Calculated properties

triclinic KSnO2 (No. 2), (0 1 0) face by r²SCAN → surface energy γ 0.15 J m-2
orthorhombic CsSmZnTe3 (No. 63) by r²SCAN → atomic volume 37.9 Å³/atom; vs measured: volume 36.31 Å³/atom (153 K, diffraction)